DFT results

compound	symmetry	system	theory	remark	result	measured
LiBaScP2	I-4m2	-	GGA-PBEsol	-	formation energy -1.13 eV per atom	-
monoclinic yttrium sesquioxide	C2/m	+3.38% shear strain between [100] and [010]	GGA-PBEsol	without LO-TO splitting	highest zone-center phonon frequency 605 cm⁻¹	unstrained Y2O3 (Ia-3): highest zone-centre phonon 592 cm⁻¹ (powder, Raman)
AgAl<sub>7</sub>	Cmmm	-	DFT-LDA	doubtful	density of states within about 0.2 eV of the Fermi level 0.323 states/eV per atom	-
In4GaP3Sb2	R3m	+0.8% biaxial strain in the (11-20) plane	r²SCAN	-	lattice constant a 4.313 Å; lattice constant c 53.53 Å; density 5.037 g/cm³; mean distance to the nearest neighbour 2.597 Å; shortest distance from Sb to its first shell of neighbours 2.664 Å; longest distance from Sb to its first shell of neighbours 2.837 Å	-
NaLi<sub>3</sub>HfS<sub>4</sub>	P-43m	-	evGW0@r²SCAN	-	calculated band gap 5.82 eV	-
Cs2K2OBr2	I4/mmm	-	HSE	-	formation energy -1.57 eV per atom	-
zinc germanium diarsenide	R3m	-	PBEsol+D3(BJ)	-	volume 21.9 Å³ per atom	ZnGeAs2 (I-42d): volume 22.40 Å³/atom (diffraction)
Sr<sub>6</sub>SeTe<sub>3</sub>S<sub>2</sub>	C2	-	GGA-PBEsol	-	hole mass (harmonic mean over directions) 0.393 m_e	-
dibismuth triselenide	P2<sub>1</sub>/m	-	PET-OMAD-S (machine-learned potential)	without LO-TO splitting	highest zone-center phonon frequency 171 cm⁻¹	Bi2Se3 (R-3m): highest zone-centre phonon 180 cm⁻¹ (bulk A1g(2) mode, cooled in He-flow cryostat, Raman scattering)
CuHg<sub>2</sub>GaTe<sub>2</sub>S<sub>2</sub>	C2	-	r²SCAN	-	highest zone-centre vibration of the computed cell 307.6 cm⁻¹; energy of mixing from CuHg2GaTe4 and CuHg2GaS4 in the I-42m structure 21.15 meV/atom	-
Ca2ScAg3	P4/mmm	-	HSEsol	-	bulk modulus 51 GPa	-
HfMoS3Te	P3m1	at 0.5 GPa	r²SCAN+D3(BJ)	-	calculated band gap 0.00 eV	-
Ca2Cu3Si	R-3m	on the lattice of Ca2Ir3Si	SG4	-	density of states within about 0.2 eV of the Fermi level 0.396 states/eV per atom	-
MgLa<sub>2</sub>TiO<sub>6</sub>	R-3	-	MACE-MPA-0 (machine-learned potential)	-	formation energy -3.42 eV per atom	-
RbVCl<sub>6</sub>	C2/m	-	TPSSh	doubtful: it relaxed to a cell whose proportions differ from the given one's by over 8%	calculated band gap 1.72 eV	-
Co<sub>4</sub>PtNi	P6/mmm	at 6 GPa	r²SCAN	-	net magnetic moment 1.51 μB per atom	-